Within LDA, rock salt InN is found to have a bulk modulus of 189 GPa. Measurements on InN (Fm-3m) find a bulk modulus of 163 GPa (rock-salt, high-pressure phase, zero-pressure value, energy-dispersive XRD). Cd2SSe (P3m1) (on the lattice of Hg2SSe) was studied in PET-OMat-S (machine-learned potential), where its bulk modulus equals 41 GPa. Within LDA, rhombohedral ordered Hg0.5Zn0.5Se0.5Te0.5 (R3m, rhombohedral) is found to have a bulk modulus of 56 GPa. monoclinic ordered Ta0.125Nb0.875P (P2/m, monoclinic) was studied in MACE-MPA-0 (machine-learned potential), where its bulk modulus equals 117 GPa. Within r2SCAN, tetragonal As2 Ga3 Sb1 (I-4m2, tetragonal) (constrained to the Al3As2Sb lattice) is found to have a bulk modulus of 62 GPa. YScPb (I4/mmm) was studied in PET-OMat-S (machine-learned potential), where its bulk modulus equals 57 GPa. Within PBEsol, trigonal Cs2 F6 Sn1 (P-3m1, trigonal) is found to have a bulk modulus of 27 GPa. wurtzite MgSe was studied in r2SCAN, where its bulk modulus equals 50 GPa. In the lab, MgSe (Fm-3m) shows a bulk modulus of 62.8 GPa (powder, energy-dispersive X-ray diffraction under pressure). rhombohedral Sb (R-3m) (started as R-3m) was studied in PBE+D3(BJ), where its bulk modulus equals 45 GPa. As measured, Sb (R-3m) has a bulk modulus of 36.9 GPa (piston displacement). tetragonal Hf2 Zn1 (I4/mmm, tetragonal) was studied in PBE, where its bulk modulus equals 110 GPa. Within r2SCAN, sellaite (MgF2) (constrained to the CoF2 lattice) is found to have a bulk modulus of 79 GPa. Experiment gives unstrained MgF2 (P42/mnm) a bulk modulus of 101.9 GPa (adiabatic). trigonal ordered Al0.5In0.5CuO2 (P-3m1, trigonal) (constrained to the ScCu2InO4 lattice) was studied in MACE-MPA-0 (machine-learned potential), where its bulk modulus equals 85 GPa. Within CHGNet 0.3.0 (machine-learned potential), tetragonal Hf1 Nb2 O9 Sr3 (P4/mmm, tetragonal) is found to have a bulk modulus of 147 GPa. CdI2-type PtSe2 (constrained to the PtS2 lattice) was studied in r2SCAN+rVV10, where its bulk modulus equals 90 GPa. Within PET-OMAD-S (machine-learned potential), Sc4YN5 (R-3m) is found to have a bulk modulus of 194 GPa. Within PBEsol, hcp Ag (P63/mmc) (started as hcp) is found to have a bulk modulus of 117 GPa. As measured, Ag (Fm-3m) has a bulk modulus of 101.2 GPa (single crystal, from literature single-crystal elastic constants). Within PET-OMat-S (machine-learned potential), trigonal Ga1 In2 Sb3 (P3m1, trigonal) is found to have a bulk modulus of 38 GPa. Within SevenNet-0 (machine-learned potential), trigonal Cu5 Hg1 O6 Sb1 (P-31c, trigonal) is found to have a bulk modulus of 126 GPa. Within PBE, trigonal Cd1 Se3 Zn2 (P3m1, trigonal) is found to have a bulk modulus of 51 GPa. monoclinic Ge1 Hf1 O4 (C2/m, monoclinic) was studied in PBEsol, where its bulk modulus equals 150 GPa. In experiments on Ge1 Hf1 O4 (I41/a), the bulk modulus is 242 GPa. Within PET-OMat-S (machine-learned potential), trigonal Al1 C2 Nb1 (P3m1, trigonal) is found to have a bulk modulus of 163 GPa. Within PBEsol, Zn2HgSeTe2 (I-4m2) is found to have a bulk modulus of 51 GPa. Within PET-OMat-S (machine-learned potential), rhombohedral ordered GaP0.8As0.2 (R3m, rhombohedral) is found to have a bulk modulus of 72 GPa. Within PET-OMat-S (machine-learned potential), monoclinic Pb3 Si3 Sn2 (Pm, monoclinic) (remark: doubtful: it relaxed to a cell whose proportions differ from the given one's by over 8%) is found to have a bulk modulus of 38 GPa.